At the r2SCAN meta-GGA level, Ni substituting for Co (Ni<sub>Co</sub>) in Co<sub>2</sub>AlSi<sub>2</sub> (P-3m1) (1 out of 18) shows a substitution energy of -0.26 eV. At the r2SCAN meta-GGA level, a neutral K interstitial in K2IrBr6 (Fm-3m) (36-atom cell, from the pure elements) shows a ΔE<sub>f</sub> of -3.06 eV. At the HISS level, Rh<sub>2</sub>CoAl<sub>3</sub> (P4/mmm) shows a net spin moment of 0.15 μB per atom. According to r2SCAN meta-GGA, the (0001) surface of Fe3Pt (P63/mmc) (14.9 Å film) has a surface energy per unit area of 2.00 J m⁻². According to r2SCAN meta-GGA, InAlP<sub>2</sub> (Pm) has a unit cell dimension a of 6.971 angstrom, a b-axis length of 4.018 angstrom and a c-axis lattice parameter of 9.834 angstrom. According to HSE06 hybrid DFT, Al substituting for Mg (Al<sub>Mg</sub>) in CaMgCu (Pbcm) (1 out of 8) (remark: doubtful: it includes the strain energy of another functional's geometry) has a substitution energy of -0.40 eV. According to DFT (PBEsol), ScNi<sub>2</sub>Pt<sub>2</sub>Au (Imm2) has a V/N of 14.7 A^3/atom. According to MACE-MPA-0 (machine-learned potential), Ag4CuIn (P3m1) has a V/N of 18.2 A^3/atom. At the DFT (PBEsol) level, a neutral C-on-Si antisite (site 3 of 7) in Si13C (Imm2) (28-atom cell, C-rich) shows a ΔE<sub>f</sub> of 2.02 eV. According to PET-OMAD-S (machine-learned potential), Ru<sub>2</sub>SbAsS<sub>2</sub> (P2<sub>1</sub>) has a polycrystalline transverse sound velocity of 3.532 km s⁻¹ and a Debye temperature from elastic constants of 452.2 K. At the r2SCAN+SOC level, Mg<sub>4</sub>Au<sub>5</sub>Cu (P4/mmm) shows an electronic DOS in a window of about ±0.4 eV centered on the Fermi energy of 0.266 states/eV per atom. At the HSE06 hybrid DFT level, a (001) surface slab of RbNaMgO<sub>2</sub> (~9 Å thick, indexed on the ordered crystal's axes) shows a calculated smallest direct gap of 2.869 eV. At the SG4 level, BaCu<sub>4</sub>P<sub>2</sub> (R-3m) shows an electronic DOS in a window of about ±0.2 eV centered on the Fermi energy of 0.282 states/eV per atom. At the PET-OMat-S (machine-learned potential) level, VFe<sub>2</sub>Sn<sub>2</sub>Pb (Cmmm) shows a polycrystalline shear modulus in the Voigt-Reuss-Hill approximation of 60.94 GPa, an E<sub>Hill</sub> of 147.2 GPa, a max. Γ phonon freq. (computed cell) of 282.1 1/cm, a formation energy referenced to the Cmmm phases of VFe<sub>2</sub>Sn<sub>3</sub> and VFe<sub>2</sub>Pb<sub>3</sub> of -13.76 meV atom⁻¹, a Voigt-Reuss-Hill Poisson ratio ν<sub>VRH</sub> of 0.208 and a longitudinal sound velocity v<sub>l</sub> (polycrystalline) of 4.335 km s⁻¹. According to HSE06 hybrid DFT, a neutral C interstitial (C<sub>i</sub>) in Ti<sub>2</sub>Ta<sub>5</sub> (I4/mmm) (supercell of 35 atoms, under tantalum-rich conditions) (remark: doubtful: it includes the strain energy of another functional's geometry) has a ΔE<sub>f</sub> of -1.01 eV. At the DFT (PBEsol) level, TaFe<sub>2</sub>Pt (I-4m2) (remark: without LO-TO splitting) shows a highest phonon wavenumber at q = 0 (without LO–TO splitting) of 237 1/cm. According to optB86b-vdW, MoBr<sub>2</sub>Cl<sub>2</sub> (C2/m) (remark: doubtful: it includes the strain energy of another functional's geometry) has a ΔE<sub>f</sub> of -0.98 eV/atom. At the HSE06 hybrid DFT level, Bi substituting for Se (Bi<sub>Se</sub>) in a sheet of Th<sub>2</sub>S<sub>2</sub>SeH<sub>2</sub> (1 out of 4) shows an EA of 6.50 eV. According to r2SCAN+rVV10, Zr<sub>3</sub>NiO (Cmcm) has an electronic DOS in a window of about ±0.4 eV centered on the Fermi energy of 0.656 states/eV per atom. According to HSEsol, a (100)-oriented W<sub>2</sub>IrRh surface (I4/mmm) (9.7 Å thick layer) (remark: doubtful: it includes the strain energy of another functional's geometry) has a surface energy per unit area of 3.94 J m⁻². According to MACE-MPA-0 (machine-learned potential), neutral antisite Sc on the Y sublattice (Sc<sub>Y</sub>) in Y<sub>2</sub>Sc<sub>2</sub>O (P4/mmm) (30-atom cell, μ<sub>i</sub> = μ<sub>i</sub>(pure element)) (remark: doubtful: it relaxed to a cell whose proportions differ from the given one's by over 8%) has a ΔE<sub>f</sub> of 0.19 eV. At the BEEF-vdW level, Cu substituting for Si (Cu<sub>Si</sub>) (site 5 of 8) in 24R-silicon carbide (3.12% Cu substitution) (remark: doubtful: the moment doesn't fit the electron count, so bands are partly filled on this k-mesh) shows a calculated max. energy gap near E<sub>F</sub> of 0.693 eV and a calculated HOMO-LUMO energy gap ΔE<sub>HL</sub> of 0.000 eV. When undoped SiC (24-layer polytype, R3m) is measured, the band gap is 2.73 eV (the lowest indirect exciton gap, at an unstated temperature). According to HSE06 hybrid DFT, a neutral Al vacancy defect (Vac<sub>Al</sub>) (site 1 of 2) in Ga<sub>2</sub>AlP<sub>3</sub> (Pm) (24-site supercell) (remark: doubtful: the moment doesn't fit the electron count, so bands are partly filled on this k-mesh) has a calculated max. energy gap near E<sub>F</sub> of 1.295 eV, a calculated HOMO-LUMO energy gap ΔE<sub>HL</sub> of 0.000 eV, a net spin magnetic moment per cell of 1.25 μ_B and a maximum spin magnetic moment on a single atom of 0.255 μ_B. According to DFT-LDA, a neutral Si self-interstitial (Si<sub>i</sub>) in CoNi<sub>3</sub>Si<sub>8</sub> (Cmmm) (24-atom cell, μ<sub>i</sub> = μ<sub>i</sub>(pure element)) (remark: doubtful: it includes the strain energy of another functional's geometry) has a ΔE<sub>f</sub> of 4.20 eV. According to DFT-LDA, an atomically thin sheet of germanium monotelluride has an EA of 3.70 eV. According to HSE06+D3(BJ), HfTiSnS6 (R3) has a calculated smallest direct gap of 1.583 eV and a directionally averaged hole effective mass (harmonic mean) of 0.726 mₑ. According to HSE06 hybrid DFT, SrAu3Ge (C2/m) has an electronic DOS in a window of about ±0.4 eV centered on the Fermi energy of 0.337 states/eV per atom. At the HSE06 hybrid DFT level, Cd<sub>4</sub>Zn<sub>3</sub>SeS<sub>6</sub> (C2) (close dopant pair) shows a unit cell dimension a of 5.699 angstrom, a b-axis length of 40.43 angstrom, a c-axis lattice parameter of 5.700 angstrom and a shortest Se–Se distance of 3.915 angstrom. According to r2SCAN+rVV10, Bi<sub>3</sub>GaS<sub>3</sub>Se<sub>3</sub> (Pm) has an average electron effective mass of 0.38 mₑ. According to DFT (PBEsol), a (110) film of Ba2Zn (about 12 Å thick, with Ca for the outermost Ba) has an electronic DOS in a window of about ±0.2 eV centered on the Fermi energy of 0.910 states/eV per atom. According to DFT (PBEsol), I substituting for Te in AuSbTe2 (Cmmm) (1 in 16) has an electronic DOS in a window of about ±0.4 eV centered on the Fermi energy of 0.468 states/eV per atom. At the r2SCAN meta-GGA level, Sr<sub>3</sub>Ga<sub>2</sub>GeSi (C2) shows an electronic DOS in a window of about ±0.4 eV centered on the Fermi energy of 0.270 states/eV per atom.